Calculated properties

We ran GGA-PBEsol on a 0.7-µm-thick GaP layer doped at 1 × 10¹⁵ cm⁻³ and found that its energy above the binaries is 0.0 meV per atom.
We ran r²SCAN on cotunnite-type NOTa and found that its density is 12.35 g/cm³, its energy above competing phases is 260 meV/atom and its cohesive energy is 7.12 eV/atom.
When Si: the Si(001) surface with 1 Ge and 2 Si added, structure 0740a4 is calculated with PBEsol, the energy from the start is -0.55 eV.
When W3B2 (Cmmm) (no spin) is calculated with r²SCAN, the density is 16.53 g/cm³ and the states at Fermi level is 0.395 per eV per atom.
When Ba₂Lu₄Rh₁₁(0001) surface (P3̄m1) is calculated with GGA-PBE, the work function is 1.82 eV.
When CsScH2As2O8 (P-1) is calculated with r²SCAN, the net magnetic moment is 0.00 μB per atom.
When Ge₄Mg₃O₁₂Pd (P1) is calculated with r²SCAN, the bulk modulus is 178 GPa.
When HfN₄TiZn₂ (Pmn2₁) is calculated with HSE06+D3, the calculated least direct gap is 2.47 eV and the density is 7.74 g/cm³.
When elpasolite Cl₆Cs₂LiY (Fm3̄m) (start: r²SCAN) is calculated with G0W0@r2SCAN, the least direct gap by G0W0 from r2SCAN is 8.16 eV and the excess of the least direct gap over the band gap by G0W0 from r2SCAN is 0.00 eV. In the lab, Cl6Cs2LiY (Fm-3m) shows a band gap of 7.5 eV (estimate from optical spectroscopy).
When PdPtSb₂ (P3̄m1) is calculated with GGA-PBEsol, the calculated band gap is 0.00 eV.
We ran r2SCAN on N-doped Cu₂O (10^15 cm⁻³) grown at 700 °C with an anion share of 1 (remark: in holes, at the solubility limit) and found that its log10 of the doping limit per cm³ is 19.39.
When an Oᵢ center in Nb₂O₉Rb₈ (P1̄) is calculated with r²SCAN, the binding energy of one added O atom is 1.04 eV, the volume that one added O atom takes up is 16.2 Å³ and the change of the cell's net moment with one O atom added is 0.00 μB.